Computed values

- Cu4MgZnGe2O8 (space group No. 10): DFT (PBEsol) bulk modulus 153 GPa
- Sc7ZrO4 (space group R3m): DFT (PBEsol) calculated density 4.28 g/cm³, E_compound − E_competing phases 73 meV per atom, N(E_F) 0.31 per eV per atom
- thorium dicarbide (space group No. 139): r2SCAN meta-GGA cell volume per atom 15 Å³ per atom; vs experiment: ThC2 (C2/c): volume = 14.69 Å³/atom (diffraction)
- vanadium phosphorus trisulfide (space group No. 12): r2SCAN+rVV10 magnetization M 0.0 μ_B/atom